Simulation summary

K2BaSrAs2 (R3m); an independent-particle absorption spectrum (r2SCAN+rVV10, shifted to HSE06's gap); IPA optical dielectric constant 5.87; static birefringence Δn (IPA) 0.010; independent-particle refractive index in the long-wavelength limit 2.42; spread in the absorption edge across light polarizations 0.03 eV; computed absorption onset offset E_onset − Eg 0.35 eV
K2O2 (Cmce, #64); r2SCAN with independent particles and HSE06's gap; IPA optical dielectric constant 2.45; Abbe's number 36.6; spread in the absorption edge across light polarizations 0.22 eV; linear absorption coefficient at a wavelength of 589 nm 0.00 per μm
RbLaO2 (R-3m); r2SCAN with independent particles and G0W0's gap; IPA optical dielectric constant 3.29
K2Ti2O5 (C2/m, #12); r2SCAN with independent particles and HSE06's gap; IPA optical dielectric constant 3.34; Abbe's number 32.5; spread in the absorption edge across light polarizations 0.59 eV; photovoltaic efficiency limit for an absorber thickness of 500 nm 0.0 %; linear absorption coefficient at a wavelength of 589 nm 0.00 per μm
3R-MoS2; r2SCAN+D4 with independent particles and r2SCAN+D4's gap; IPA optical dielectric constant 12.84; spread in the absorption edge across light polarizations 0.71 eV; vs measured: MoS2 (P63/mmc): electronic permittivity = 6.2 (single crystal, along c, oscillator fit to polarized infrared reflectance)
NbOBr2 (C2, #5); an independent-particle absorption spectrum (r2SCAN+D4, shifted to HSE06's gap); IPA optical dielectric constant 5.49; computed absorption onset offset E_onset − Eg 0.31 eV
Zn3Mo4S8Cl6 (P312, #149); r2SCAN+rVV10 with independent particles and HSE06's gap; IPA optical dielectric constant 7.40; spread in the absorption edge across light polarizations 1.08 eV; photovoltaic efficiency limit for an absorber thickness of 500 nm 16.8 %; linear absorption coefficient at a wavelength of 589 nm 0.00 per μm
Ba2AgPS (P63/mmc, #194), gap: HSE06, wavelength: 589, thickness: 500; r2SCAN with independent particles and HSE06's gap; IPA optical dielectric constant 7.38
TcF7 (Aea2, #41); r2SCAN+rVV10 with independent particles and HSE06's gap; IPA optical dielectric constant 3.53; Abbe's number 15.6; spread in the absorption edge across light polarizations 0.01 eV; photovoltaic efficiency limit for an absorber thickness of 500 nm 1.9 %; linear absorption coefficient at a wavelength of 589 nm 0.00 per μm
ordered GaSe0.75S0.25 (Pm, #6); r2SCAN with independent particles and vdW-DF-cx's gap; IPA optical dielectric constant 8.25; spread in the absorption edge across light polarizations 1.10 eV
HfSnTe4 (Cmc21); r2SCAN+rVV10 with independent particles and r2SCAN+rVV10's gap; IPA optical dielectric constant 14.08; spread in the absorption edge across light polarizations 0.23 eV
Ba2HfSbO6 (R3m, #160); r2SCAN with independent particles and HSE06's gap; IPA optical dielectric constant 4.50; Abbe's number 16.1; spread in the absorption edge across light polarizations 0.00 eV; linear absorption coefficient at a wavelength of 589 nm 0.00 per μm